## BaSrCaB2O6 [Cm]
HSE06 results
calculated lowest direct band-gap energy E_dir: 5.624 eV

## SrSnF6 [R-3]
PBEsol results
K_0: 44 GPa

## TiSiC2 [R3m], under 3 GPa pressure
HSEsol results
calculated lowest direct band-gap energy E_dir: 2.212 eV

## Sn2Te [P63/mmc]
rev-vdW-DF2 results
volume: 32.2 Å3/atom

## MoVIr2 [P4/mmm], on the lattice of NbVIr2
optB88-vdW results
DOS near E_F (about ±0.2 eV): 0.955 states/eV per atom
average v_F: 4.084 10⁵ m/s

## Zr2AuCu [I4/mmm]
HSE12 results
volume: 18.6 Å3/atom

## CuSiP2 [I-42d]
PET-MAD-S 1.6 (machine-learned potential) results
C44: 32.20 GPa
Voigt-Reuss-Hill Poisson ratio ν_VRH: 0.371
longitudinal sound speed in the polycrystalline material: 5.954 km s⁻¹
polycrystalline transverse sound velocity: 2.694 km s⁻¹
elastic Debye temperature θ_D: 347.2 K

## hexagonal LiO
GLLB-SC results
calculated lowest direct band-gap energy E_dir: 4.404 eV
expt.: optical gap 3.0 eV (powder, 295 K, UV/Vis diffuse reflectance)

## α-Bi2SeO5 [Aem2]
r2SCAN+D3(BJ) results
cell parameter a: 11.36 Å
b-axis lattice constant: 16.27 Å
cell parameter along the c axis: 5.480 Å
mass density: 7.567 g/cm^3
⟨d_NN⟩: 1.928 Å
shortest O–X distance (X in the first shell): 1.696 Å
expt.: a = 11.425, b = 16.244, c = 5.487 Å (293 K, diffraction, on the paper's own axes)

## MgAgInTe3 [Cm]
optPBE-vdW results
calculated VBM–CBM gap: 0.29 eV

## TiTe2 [P6_3/mmc]
rVV10 results
remark: without LO-TO splitting
top zone-centre optical mode: 255 cm⁻¹

## BaSr2CaTe4 [P2/m], -0.5% equibiaxial strain in (100)
r²SCAN results
strain energy E_s: 0.350 meV/atom
mean in-plane normal stress in the tension-positive convention: -0.296 GPa

## WRh3 [Pm-3m]
vdW-DF3-opt2 results
DOS near E_F (about ±0.2 eV): 0.749 states/eV per atom
average v_F: 3.833 10⁵ m/s
Hill shear modulus: 167.3 GPa
E_VRH: 423.9 GPa
C11: 476.7 GPa
C12: 216.8 GPa

## Ti3Ag [Pm-3n], -2% equibiaxial strain in (001)
HISS results
DOS near E_F (about ±0.2 eV): 0.653 states/eV per atom
strain energy E_s: 8.452 meV/atom
mean in-plane normal stress in the tension-positive convention: -4.845 GPa

## D1a WNi4
r²SCAN results
cell parameter a: 5.684 Å
cell parameter along the c axis: 3.515 Å
mass density: 12.24 g/cm^3
⟨d_NN⟩: 2.509 Å
shortest Ni–X distance (X in the first shell): 2.507 Å
longest Ni–neighbour distance in the first coordination sphere: 2.549 Å
expt.: a = 5.73 Å (tI10)

## Zr5Hg [P4/mmm]
MACE-MPA-0 (machine-learned potential) results
lowest zone-center optical phonon frequency (negative if imaginary): 53.00 cm⁻¹